Computed values

Compound; Space group; System; lab value; Functional; Remark; Result
trigonal V2CoNi2Si4; P3m1; -; -; HSE06; -; "density of states within about 0.2 eV of the Fermi level 0.272 states/eV per atom; spin polarisation near the Fermi level -63.22 %; largest spin moment on one atom 1.082 μB"
Ta5Mo4; I4/mmm; -; -; r2SCAN-L; doubtful: it includes the strain energy of another functional's geometry; energy of formation -0.2 eV per atom
monoclinic ordered CdGeAs0.5P1.5; C2; -; -; r2SCAN; -; "density 4.825 g/cm³; mean distance to the nearest neighbour 2.405 Å; lattice constant a 12.36 Å; lattice constant b 5.796 Å; lattice constant c 5.836 Å; β of the conventional cell 117.7 °"
rhombohedral BaZrP2; R-3m; neutral Zr-site vacancy, supercell of 28 atoms; -; PBEsol; doubtful: the average over energy may be far from the value at the Fermi level itself, and can even change the other way; density of states within about 0.4 eV of the Fermi level 0.486 states/eV per atom
tetragonal CaYSe2; P4/mmm; S replacing Se (next to 4 Ca and 2 Y), x_S = 5%; -; HISS; -; density of states within about 0.4 eV of the Fermi level 0.252 states/eV per atom
orthorhombic ordered RuCl2.5I0.5; Amm2; neutral Cl-site vacancy (site 2 of 3), supercell size: 32 atoms, reference: pure elements; -; PET-MAD-S 1.6 (machine-learned potential); doubtful: it includes the strain energy of another functional's geometry; defect formation energy 2.9 eV
monoclinic ordered In0.25Al0.75P; Cm; -; -; r2SCAN; -; energy of formation -0.6 eV per atom
Sr2Pt2In; C2/c; -; volume 24.86 Å³/atom (diffraction); PBEsol; -; volume 24 Å³ per atom
orthorhombic InGaBSb3; Imm2; -; -; PBEsol; -; volume 26 Å³ per atom
Nb2MoSi2; P4/mbm; Ta substituting for Mo, 1 in 6; -; HSE06; -; density of states within about 0.4 eV of the Fermi level 0.454 states/eV per atom
monoclinic BaSiSe3; C2/m; (001) facet, 5.3-Å-thick slab; -; HSE06; -; "mean distance to the nearest neighbour 2.446 Å; distance between the film's outermost nuclei 2.785 Å; shortest distance between two atoms 2.222 Å"
HfPdAgIn; F-43m; -; -; PET-OMAD-S (machine-learned potential); -; lowest optical phonon at the zone centre (negative if imaginary) 100.2 cm⁻¹
Ba3SrTa2O9; P-3m1; Rb substituting for Ba (12-fold site), 16.7% Rb; -; rev-vdW-DF2; doubtful; "net spin moment of the cell 0.500 μB; largest spin moment on one atom 0.066 μB"
monoclinic Nb5GaSn2; C2/c; (100) facet, 10.6-Å-thick slab; -; BEEF-vdW; -; density of states within about 0.2 eV of the Fermi level 0.879 states/eV per atom
TiMo2TaSe8; Pmm2; Bi substituting for Mo (site 2 of 2), 1 in 8; -; r2SCAN; -; density of states within about 0.4 eV of the Fermi level 0.445 states/eV per atom
monoclinic In7P3AsSb3; Cm; neutral P-on-In antisite (site 6 of 7), supercell size: 42 atoms, reference: pure elements; -; r2SCAN+D4+SOC; doubtful: it includes the strain energy of another functional's geometry; defect formation energy 2.6 eV
MgH2OCl2; Pnma; (100) surface, 4.4 Å film; -; PBEsol; -; ionization potential 7.3 eV
monoclinic ordered Ag2CdSi0.5Ge0.5S4; Pm; -; -; LDA; -; energy of formation -0.5 eV per atom
hexagonal Ti2PdN; P6_3/mmc; (11-20) facet, 4.4-Å-thick slab; -; r2SCAN+D3(BJ)-ATM; doubtful: it includes the strain energy of another functional's geometry; surface energy 2.4 J/m²
rhombohedral VMo2C2; R-3m; (11-20) facet, 8.9-Å-thick slab; -; r2SCAN; -; "mean distance to the nearest neighbour 2.025 Å; distance between the film's outermost nuclei 7.598 Å; shortest distance between two atoms 1.944 Å"
cubic PdIn2; Fm-3m; (111) facet, 18.3-Å-thick slab; -; HSE06; -; work function 4.0 eV
Pt4Pd5In4; P-1; neutral Pt vacancy (site 1 of 2), 26-atom cell, from the pure elements; -; PET-OMAD-S (machine-learned potential); -; defect formation energy 0.9 eV
orthorhombic PbSnS2; Pmmn; (100) facet, 6.2-Å-thick slab; bulk PbSnS2 (Pnma): optical gap 1.05 eV; r2SCAN; -; theoretical band gap 0.0 eV
tetragonal ordered Mg1.5Cd0.5TaPd9; I4mm; -; -; r2SCAN; -; energy of formation -0.5 eV per atom